Calculated properties

When UNi₂B₂C (I4/mmm, no. 139) is calculated with r²SCAN, the E_form is -0.5 eV atom⁻¹.
We ran vdW-DF2 on Nb₂ZrSe₄Te₂ (P3̄m1, no. 164) and found that its E_form is -0.8 eV atom⁻¹.
We ran PET-OMat-S (machine-learned potential) on W₇Ge (I4/mmm, no. 139) and found that its E_form is 0.2 eV atom⁻¹.
When Y₃Sb₂Se (Immm, no. 71) is calculated with DFT-LDA (remark: doubtful: it includes the strain energy of another functional's geometry), the E_form is -1.4 eV atom⁻¹.
We ran r²SCAN on Na₂BaNb₂O₇ (I4/mmm, no. 139) and found that its E_form is -2.9 eV atom⁻¹.
We ran r²SCAN on CaAuLi3 (I4mm) and found that its E_form is -0.3 eV atom⁻¹.
When MoTlBr₆ (Fm3̄m, no. 225) is calculated with DFT-LDA (remark: doubtful: it includes the strain energy of another functional's geometry), the E_form is -0.7 eV atom⁻¹.
We ran rSCAN on Zn₂PN₃ (Cmc2₁, no. 36) (remark: doubtful: it includes the strain energy of another functional's geometry) and found that its E_form is -0.6 eV atom⁻¹.
When Li₃CrH₆ (C2/m, no. 12) is calculated with HSE (remark: doubtful: it includes the strain energy of another functional's geometry), the E_form is -0.3 eV atom⁻¹.
We ran GGA-PBEsol on ordered Zr₀.₅Hf₀.₅O₂ (Pmmm, no. 47) and found that its E_form is -3.6 eV atom⁻¹.
When Ni₂AuAl₅ (P2, no. 3) is calculated with SevenNet-l3i5 (machine-learned potential), the E_form is -0.3 eV atom⁻¹.
We ran MS-PBEl on ReNiSn (F4̄3m, no. 216) and found that its E_form is 0.5 eV atom⁻¹.
When Pt₂Cu₃Al₂ (R3m, no. 160) is calculated with PET-OMAD-S (machine-learned potential), the E_form is -0.2 eV atom⁻¹.
When Ca6AlGaO2 (Fm-3m) is calculated with GGA-PBEsol, the E_form is -1.4 eV atom⁻¹.
In experiments on GeS2 (P21/c), the formation enthalpy is -125 kJ/mol (at 298 K, by fluorine bomb calorimetry). When germanium disulfide (GeS₂) (P3₁21, no. 152) is calculated with PET-OMat-S (machine-learned potential) (remark: doubtful: it includes the strain energy of another functional's geometry), the E_form is -0.2 eV atom⁻¹.
When GeBi₂S₂Te₂ (Imm2, no. 44) is calculated with PET-OMAD-S (machine-learned potential), the E_form is -0.1 eV atom⁻¹.